Calculated properties

GGA-PBEsol predicts that CaMgOS (space group R3m) has a mean electron mass of 0.34 electron masses. GGA-PBE predicts that Pb2ZnSeTe2 (space group P3m1) has a computed smallest direct gap of 0.898 eV. GGA-PBE predicts that ScYAl2O6 (space group R32) has an energy of formation of -3.23 eV per atom. SevenNet-0+D3(BJ) (machine-learned potential) predicts that La2AlTaO7 (space group Cmmm) has a volume of 14.1 Å³ per atom. In the lab, unstrained ZrGeO4 (I41/a) shows a volume of 10.41 Å³/atom (diffraction). rigid-ion Morse (force field) gives ZrGeO4 (space group Cmmm) (+3% uniaxial strain along [100]) a volume of 11.2 Å³ per atom. mBJ gives ScGaAl2N4 (space group Pm) (biaxially strained by +1.6% in the (001) plane, cell otherwise fixed) (remark: doubtful) a hole mass (harmonic mean over directions) of 3.785 m_e. LDA predicts that stishovite (SiO2) (space group P42/mnm) (ε_[110] = +2.4%, uniaxial) has an energy relative to the unstrained cell of 7.768 meV/atom and a uniaxial stress, positive in tension of 13.08 GPa. In experiments on S (Fddd), the volume is 25.52 Å³/atom (diffraction). MACE-MPA-0 (machine-learned potential) gives S (space group Pmma) (remark: doubtful: it relaxed to a cell whose proportions differ from the given one's by over 8%) a volume of 22.9 Å³ per atom. HSE03 gives Pb2HfTiO6 (space group Amm2) a computed smallest direct gap of 3.618 eV. GGA-PBEsol predicts that AgCu2AuSn2 (space group I4mm) (pressurized to 3 GPa) has a density of states within about 0.2 eV of the Fermi level of 0.303 states/eV per atom. PW91 predicts that a two-dimensional crystal of InAlSTe2 (remark: doubtful) has a work function of 5.43 eV. MS2 gives a two-dimensional crystal of ordered PbSe0.5Te0.5 (remark: doubtful) a mean electron mass of 0.15 electron masses. Measurements on LaTiO3 (phase not stated) at ambient pressure find a saturation moment per atom of 0.0014 μB (polycrystal, 4.2 K, weak ferromagnet, approximate value). GGA-PBE gives LaTiO3 (space group P-3m1) (pressurized to 5 GPa) a net moment of 0.20 μB per atom. GGA-PBEsol gives ScCu4In3O8 (space group C2/m) (+0.8% biaxial strain in the (001) plane) a computed band gap of 0.55 eV. SevenNet-0+D3(BJ) (machine-learned potential) gives LaYAlGaO6 (space group R3) (-1.5% biaxial strain in the (0001) plane) a volume of 10.9 Å³ per atom. GGA-PBEsol gives Sr2TiZrO6 (space group P4/mmm) an energy of formation of -3.28 eV per atom. GGA-PBE predicts that MoNiAl2 (space group Fm-3m) (remark: without LO-TO splitting) has a top optical phonon of 315 cm⁻¹. GGA-PBEsol predicts that Sn4GeS3Te2 (space group Cm) (+3% uniaxial strain along [010]) has a volume of 25.8 Å³ per atom. PET-OMat-S (machine-learned potential) gives NiAgIn (space group P63/mmc) (remark: without LO-TO splitting) a top optical phonon of 197 cm⁻¹. PBE+D3(BJ) predicts that BaPbSn2O6 (space group Amm2) (biaxially strained by -1% in the (001) plane) has a computed smallest direct gap of 1.931 eV. GGA-PBEsol gives TiSn3S4Te4 (space group R3m) (biaxially strained by -2.4% in the (0001) plane, cell otherwise fixed) a mean distance to the nearest neighbour of 2.602 Å, a shortest distance from Sn to its first shell of neighbours of 2.568 Å and a longest distance from Sn to its first shell of neighbours of 2.625 Å. r²SCAN gives a two-dimensional crystal of PbIn2Te4 an ionization potential of 5.45 eV. Measurements on CrSb (P63/mmc) find an ordered moment of 2.7 μB (for Cr, 298 K, neutron diffraction). LDA predicts that NiAs-type CrSb has a density of states within about 0.2 eV of the Fermi level of 0.644 states/eV per atom, a mean Fermi velocity of 4.121 10⁵ m/s, a spin polarisation near the Fermi level of 20.14 % and a largest spin moment on one atom of 2.461 μB. rev-vdW-DF2 predicts that PbCdSnTe4 (space group R3m) has an energy of formation of -0.30 eV per atom. GGA-PBE gives wurtzite-derived ZnSiN2 a volume of 10.6 Å³ per atom. PBE+D3(BJ) gives Hf2S2SeTe (space group P3m1) (biaxially strained by +1.2% in the (0001) plane) a density of states within about 0.2 eV of the Fermi level of 0.302 states/eV per atom, an energy relative to the unstrained cell of 2.582 meV/atom and a mean in-plane stress, positive in tension of 1.627 GPa. PBE+U predicts that NdMn5Cu2O12 (space group Immm) has a volume of 10.5 Å³ per atom. GGA-PBE predicts that LuGa3O6 (space group R3) has a density of 7.266 g/cm³, a mean distance to the nearest neighbour of 1.978 Å, a lattice constant a of 5.218 Å, a lattice constant c of 13.96 Å and a mean distance from the Lu site to its 6 nearest neighbours of 2.237 Å. PET-OMAD-S (machine-learned potential) predicts that CsBiRe2O8 (space group P-3m1) (+3% biaxial strain in the (0001) plane, other dimensions held) has an energy relative to the unstrained cell of 5.513 meV/atom and a mean in-plane stress, positive in tension of 1.242 GPa. MS2 gives TaW (space group Cmmm) a density of states within about 0.2 eV of the Fermi level of 0.714 states/eV per atom and a mean Fermi velocity of 6.641 10⁵ m/s. GGA-PBEsol predicts that SnGeSi2O8 (space group Immm) has a lattice constant a of 5.751 Å, a lattice constant b of 6.153 Å, a lattice constant c of 6.313 Å, a density of 5.583 g/cm³, a mean distance to the nearest neighbour of 1.826 Å and a shortest distance from Si to its first shell of neighbours of 1.785 Å. MEAM (force field) predicts that C14 NbFe2 (biaxially strained by -4.5% in the (0001) plane) has a volume of 13.1 Å³ per atom.